Q: What does SevenNet-0 (machine-learned potential) give for monoclinic CoAlSi [P21/m]?
A: The V/N is 13.6 Å^3/atom.

Q: What does HSE give for monoclinic Zn2As2O7 (zinc pyroarsenate) [C2/m]?
A: The V/N is 12.0 Å^3/atom.
When Zn2As2O7 (C2/c) is measured, the volume is 12.13 Å³/atom (240 K, diffraction).

Q: What does DFT-LDA give for tetragonal Rb2LiTeH [P4/mmm]?
A: The V/N is 27.5 Å^3/atom.

Q: What does HISS give for tetragonal La5ScIn2N2 [I4/mmm]?
A: The V/N is 25.5 Å^3/atom.